Computed values

Compound  Symmetry  Case  Method  Result  experiment
Sc5Si2Te  No. 140  -  r²SCAN+rVV10  calculated band gap 0.00 eV  -
NiSbSe  P213  -  r²SCAN, intrinsic part, bands filled at 300 K  spin Hall conductivity in r2SCAN with the spin along its own flow 93 ħ/e S/cm; spin Hall conductivity in r2SCAN 286 ħ/e S/cm  -
KTlBi  No. 12  -  DFT (r2SCAN)  volume 36.9 Å³/atom  -
AgAs3 (11-26) surface  No. 166  -  r²SCAN+rVV10  surface energy 0.57 J/m2  -
ThRu2Al10  No. 63  -  r²SCAN, from the Fermi surface  mean plasma frequency 2.18 eV  -
3R-molybdenum diselenide  No. 160  -  hybrid DFT (HSE06)  calculated band gap 1.35 eV  MoSe2 (3-layer polytype, R3m): optical gap 1.4 eV (nanostructure, 2 layers, 4 K, photoluminescence)
Sc4ZrO  C2/c  (111) surface  DFT (r2SCAN)  work function 3.38 eV  -
V3W5  No. 123  -  the bands' velocities (r²SCAN, with PBEsol's spin-orbit correction)  plasma energy in r2SCAN, with any correction for spin-orbit coupling 6.31 eV  -